DFT results

Cs2RbBiF6 (space group Fm-3m), biaxial ε_∥ = +1.6%, (001) plane by r2SCAN meta-GGA => volumetric mass density 4.618 g/cm3, average nearest-neighbor distance 2.546 angstrom, minimum first-shell distance around Cs 3.495 angstrom, distance from cesium to the furthest atom in its first coordination sphere 3.529 angstrom, (001) out-of-plane strain -0.482 %
ordered SrZr0.5Ti0.5O3 (space group Fm-3m) by DFT-LDA => volumetric mass density 5.405 g/cm3, average nearest-neighbor distance 2.119 angstrom, unit cell dimension a 7.959 angstrom, mean distance between the strontium site and the 8 closest atoms 2.815 angstrom
Al3Ga2Sb3As2 (space group R3m) by DFT (PBEsol) => volumetric mass density 4.602 g/cm3, average nearest-neighbor distance 2.549 angstrom, unit cell dimension a 4.220 angstrom, cell length c 51.63 angstrom, mean distance between the antimony site and the 4 closest atoms 2.627 angstrom
ordered In0.25Ga0.5Al0.25As (space group Cm) by DFT-LDA => volumetric mass density 5.136 g/cm3, average nearest-neighbor distance 2.454 angstrom, unit cell dimension a 15.03 angstrom, lattice constant b 4.034 angstrom, cell length c 6.999 angstrom, angle β between the conventional lattice vectors a and c 117.7 deg
CdS (space group P3m1) by DFT (PBE) => volumetric mass density 4.609 g/cm3, average nearest-neighbor distance 2.566 angstrom, unit cell dimension a 4.192 angstrom, cell length c 27.36 angstrom, mean distance between the cadmium site and the 4 closest atoms 2.566 angstrom; vs lab value: CdS (greenockite, P63mc): density = 4.8 g/cm³ (specific gravity of mineral)
SrPbO3 (space group P3m1) by DFT (PBE) => volumetric mass density 7.377 g/cm3, unit cell dimension a 3.820 angstrom, cell length c 6.105 angstrom, mean distance between the lead site and the 7 closest atoms 2.376 angstrom; vs lab value: SrPbO3 (perovskite, Pnma): density = 7.828 g/cm³ (from unit-cell volume)
NaBaHfBiO6 (space group P42/mmc) by r2SCAN meta-GGA => volumetric mass density 7.502 g/cm3, average nearest-neighbor distance 2.232 angstrom, unit cell dimension a 5.858 angstrom, cell length c 8.306 angstrom
IrRuGeSi (space group Pmn21) by DFT (PBEsol) => volumetric mass density 11.61 g/cm3, average nearest-neighbor distance 2.454 angstrom, unit cell dimension a 3.006 angstrom, lattice constant b 5.815 angstrom, cell length c 6.447 angstrom, mean distance between the ruthenium site and the 10 closest atoms 2.678 angstrom
CdCl2 (space group Pnnm) by DFT (PBEsol) => volumetric mass density 4.157 g/cm3, average nearest-neighbor distance 2.597 angstrom, unit cell dimension a 5.971 angstrom, lattice constant b 6.323 angstrom, cell length c 3.878 angstrom, mean distance between the cadmium site and the 6 closest atoms 2.624 angstrom; vs lab value: CdCl2 (hexagonal, R-3m): density = 4.047 g/cm³ (298 K)
W15Co (space group Pm-3m) by DFT (PBEsol) => volumetric mass density 18.93 g/cm3, average nearest-neighbor distance 2.712 angstrom, unit cell dimension a 6.275 angstrom, mean distance between the tungsten site and the 8 closest atoms 2.718 angstrom
GaLuO3 (space group R3) by DFT (PBEsol) => volumetric mass density 8.184 g/cm3, average nearest-neighbor distance 2.013 angstrom, unit cell dimension a 5.419 angstrom, cell length c 14.01 angstrom, mean distance between the lutetium site and the 6 closest atoms 2.224 angstrom; vs lab value: GaLuO3 (phase not stated): density = 8.8 g/cm³
rutile TiO2 (space group P42/mnm) by r2SCAN meta-GGA => volumetric mass density 4.230 g/cm3, average nearest-neighbor distance 1.952 angstrom, unit cell dimension a 4.602 angstrom, cell length c 2.961 angstrom, d_min(Ti–any atom) 1.952 angstrom; vs lab value: density = 4.26 g/cm³ (rutile, specific gravity), a = 4.593 Å (rutile)